Crystal; Symmetry; System; experiment; Functional; Compression modulus [GPa]
V2Be2KCsO8; P-3m1, trigonal; -; -; r2SCAN+rVV10; 48
Ni2EuAs2; I4/mmm, tetragonal; -; -; DFT (r2SCAN); 87
GdScIr4; F-43m; -; -; DFT (r2SCAN); 221
LuPt2In; Fm-3m; -; -; DFT-PBE; 130
AlMgScC2; P3m1, trigonal; -; -; DFT (r2SCAN); 103
ZnNiGa2S4; I-4; -; -; DFT (r2SCAN); 84
Cu2PtCl6; C2/m; -; -; r2SCAN+rVV10; 19
AuScSe2; R-3m; -; -; r2SCAN+rVV10; 61
Sc2PbRb3O4; P1, triclinic; -; -; r2SCAN+rVV10; 24
RhRuMnSb; F-43m, cubic; -; -; DFT (r2SCAN); 200
ramsdellite TiO2; -; spin-unpolarized; TiO2 (Pnma): bulk modulus 309 GPa (quasi-hydrostatic compression in a laser-heated diamond anvil cell); r2SCAN+U; 91
L12 Rh3Hf; -; -; -; DFT (r2SCAN); 240
RbKBe2V2O8; P-3m1; -; -; r2SCAN+rVV10; 50
Mg2Pd; Fm-3m; -; -; DFT-PBE; 57
Bi3Zn4Na; R-3m, rhombohedral; -; -; DFT (r2SCAN); 32
Mg2PbO4; Imma, orthorhombic; -; -; DFT (r2SCAN); 131